{"formula": "SnGeBi2Sb2Se8", "case": "sheet", "xc": "r2SCAN", "remark": "doubtful", "E_vac − E_CBM [eV]": 5.55}
{"formula": "LaRu3B2", "sg": "P6/mmm", "xc": "r2SCAN", "a-axis length [Å]": 5.575, "unit-cell parameter c [Å]": 3.025, "calculated density [g/cm³]": 9.458, "average distance from each atom to its closest neighbor [Å]": 2.345, "average distance from La to its 20 nearest neighbors [Å]": 3.171, "measured": "a = 5.605, c = 3.006 Å (diffraction)"}
{"formula": "LiAg₂ (001) surface", "sg": "P2/m", "case": "13.5 Å thin film", "xc": "optB86b-vdW", "work function [eV]": 3.53}
{"formula": "rock-salt NaBr", "sg": "Fm-3m", "case": "(110) surface, 8.4 Å film", "xc": "AM05", "ionization potential [eV]": 5.81}
{"formula": "Ga₃Al₂P₄As", "sg": "Cm", "xc": "PBEsol", "remark": "without LO-TO splitting", "highest Γ-point phonon frequency [cm-1]": 435}
{"formula": "GeTe (101̄0) surface", "sg": "P6₃/mmc", "case": "11.0 Å thin film", "xc": "PW91", "remark": "doubtful: it includes the strain energy of another functional's geometry", "surface formation energy [J/m2]": 0.24}
{"formula": "Li4PCl", "sg": "R-3m", "case": "(11-20) surface, 8.4 Å film", "xc": "PBE", "remark": "doubtful: it includes the strain energy of another functional's geometry", "surface formation energy [J/m2]": 0.38}
{"formula": "Li7ZnSi4", "sg": "R3m", "case": "close pair", "xc": "LDA", "remark": "doubtful: it includes the strain energy of another functional's geometry", "defect–defect interaction energy (negative if attractive) [eV]": -0.008}
{"formula": "BiSbSeTe₂", "case": "neutral vacancy on the Sb sublattice (next to 6 Te) in a sheet, simulation box of 20 atoms", "xc": "SCAN", "remark": "doubtful", "work function [eV]": 5.08}
{"formula": "SrS", "case": "(110) thin film, ca. 8 Å thick", "xc": "HSE06@PBE", "theoretical energy gap [eV]": 3.21}
{"formula": "Mg₂ZnHgSTe₃", "sg": "Pmm2", "xc": "LDA", "K_0 [GPa]": 48}
{"formula": "TaMoN", "sg": "P4/nmm", "case": "neutral vacancy on the N sublattice, 24-atom supercell, referenced to the pure elements", "xc": "PBE", "ΔE_f [eV]": 2.80}
{"formula": "WSSe", "sg": "Cm", "xc": "PBE+D3(BJ)", "a-axis length [Å]": 12.62, "length of lattice vector b [Å]": 3.219, "unit-cell parameter c [Å]": 9.717, "calculated density [g/cm³]": 8.748, "average distance from each atom to its closest neighbor [Å]": 2.447, "angle β between the conventional lattice vectors a and c [°]": 121.7}
{"formula": "AgPb", "sg": "Pm-3m", "xc": "PBEsol", "density of states within about 0.4 eV of the Fermi energy [states/eV per atom]": 0.329, "mixing energy relative to Pb and Ag in the Im3̄m structure [meV per atom]": 76.28}
{"formula": "CoNi4Al5", "sg": "Cmmm", "xc": "PBEsol", "total magnetic moment per atom [μ_B/atom]": 0.03}
{"formula": "In₃GaAl₂Sb₆", "sg": "P3m1", "case": "neutral In on the Sb site (next to 4 Al), simulation box of 36 atoms", "xc": "r2SCAN", "mean outward relaxation of the nearest neighbours around the defect [Å]": -0.024, "displacement d_max of the most displaced host atom [Å]": 0.081}